DFT results

## potassium nitrite (KNO2) (P2_1/c)
r2SCAN results
volume: 17.6 Å³/atom
lab value: KNO2 (Cm): volume = 18.41 Å³/atom (diffraction)

## LaLiSb2 (P4/nmm)
r²SCAN+rVV10 results
volume: 26.6 Å³/atom